Lattice constant a: calculated and measured

higher manganese silicide Mn4Si7. Calculations give 5.456 Å with r²SCAN. In the lab it is 5.526 Å (tetragonal, powder diffraction file), 5.525 Å (tetragonal), 5.534 Å (Mn4Si7 type) and 5.52 Å (Nowotny chimney ladder, tetragonal).

CdI2-type IrTe2. Calculations give 3.975 Å with GGA-PBE, 3.937 Å with GGA-PBEsol and 3.938 Å with r2SCAN+D3(BJ). Measurements give 3.93 Å (CdI2 type), 3.93 Å (300 K, synchrotron powder diffraction), 3.932 Å (trigonal 1T (CdI2-type), single crystal, 300 K, powder XRD) and 3.94 Å (single crystal, 300 K, single-crystal X-ray diffraction).

Ni2CuSn (Fm-3m). Calculations give 5.922 Å with r²SCAN, 5.992 Å with GGA-PBE and 5.897 Å with GGA-PBEsol. Experiment gives 5.932 Å (diffraction).

Ni2In3 (P-3m1). Calculations give 4.303 Å with LDA, 4.351 Å with GGA-PBEsol and 4.432 Å with GGA-PBE. Experiment gives 4.39 Å (experimental value quoted from a crystallographic compilation) and 4.387 Å (diffraction).

CsCl-type LaTl. Calculations give 3.978 Å with r²SCAN and 3.919 Å with GGA-PBEsol. In the lab it is 3.922 Å (CsCl type, 298 K) and 3.91 Å (CsCl type).

rhombohedral perovskite HgTiO3 (R-3c). Calculations give 5.367 Å with GGA-PBEsol. Experiment gives 5.378 Å (X-ray diffraction).

cubic spinel ZnGa2O4. Calculations give 8.352 Å with GGA-PBEsol, 8.337 Å with r²SCAN and 8.247 Å with LDA. Experiment gives 8.34 Å (H1_1 (spinel type), diffraction).

ErOCl (P4/nmm). Calculations give 3.825 Å with GGA-PBEsol. Measurements give 3.88 Å (powder, Guinier XRD).